Simulation summary

When K2PdC2 (potassium palladium carbide) (#164) (uniaxial [0001] strain of +1%) is calculated with PBEsol (remark: doubtful), the directionally averaged lattice thermal conductivity κL at 300 K is 7.259 W/(m K), the lattice thermal conductivity κL along c at 300 K is 17.79 W/(m K) and the mean κ_lat of the monoisotopic crystal at T = 300 K is 7.431 W/(m K).

When WMoCGe (#156) is calculated with PBEsol, the calculated bandgap energy is 0.00 eV.

In the lab, unstrained CdF2 (Fm-3m) shows a volume of 13.03 Å³/atom (diffraction). When fluorite CdF2 (Fm-3m) (+1.5% biaxial strain in the (001) plane) is calculated with PBEsol, the cell volume per atom is 13.2 Å3/atom.

We ran PBEsol on TiAlN2 (titanium aluminum nitride) (#115) and found that its bulk modulus is 200 GPa.